{"compound": "ferroelectric NaNO2", "measured": "bulk modulus 21.9 GPa (single crystal, X-ray diffraction in a diamond anvil cell)", "method": "HSE06+D3", "incompressibility [GPa]": 31}
{"compound": "Pb4FeSb6S14", "space_group": "P21/c, #14", "method": "r2SCAN+D3", "incompressibility [GPa]": 36}
{"compound": "CsCl-type CsI", "space_group": "Pm-3m, #221", "measured": "bulk modulus 12.6 GPa (CsCl type, 286 K, adiabatic, from single-crystal constants, ultrasonic pulse)", "method": "PBE+D3", "incompressibility [GPa]": 12}
{"compound": "Mn3Sn", "space_group": "P63/mmc", "measured": "bulk modulus 64.5 GPa (hexagonal kagome, antiferromagnetic, single crystal, 300 K, resonant ultrasound spectroscopy)", "method": "r2SCANh", "incompressibility [GPa]": 70}
{"compound": "Mo2BC", "space_group": "Cmcm, #63", "method": "r2SCAN+D4", "incompressibility [GPa]": 340}
{"compound": "bcc Li", "measured": "bulk modulus 12.4 GPa (from measured elastic constants)", "method": "r2SCAN+rVV10", "incompressibility [GPa]": 13}
{"compound": "kagome CsTi3Bi5", "method": "vdW-DF3-opt2, Reuss's bound, as under hydrostatic pressure", "incompressibility [GPa]": 23}
{"compound": "α-BeH2", "space_group": "Ibam, #72", "method": "rVV10, Reuss's bound, as under hydrostatic pressure", "incompressibility [GPa]": 25}
{"compound": "antiferroelectric orthorhombic PbHfO3", "measured": "bulk modulus 142 GPa (orthorhombic perovskite)", "method": "r2SCAN+D3", "incompressibility [GPa]": 141}
{"compound": "Ca4GdO(BO3)3", "space_group": "Cm, #8", "method": "r²SCAN", "incompressibility [GPa]": 108}
{"compound": "NaCl-type LaTe", "measured": "bulk modulus 60.6 GPa", "method": "r2SCAN+D4", "incompressibility [GPa]": 60}
{"compound": "rock-salt YbTe", "measured": "bulk modulus 46 GPa", "method": "BLYP", "incompressibility [GPa]": 33}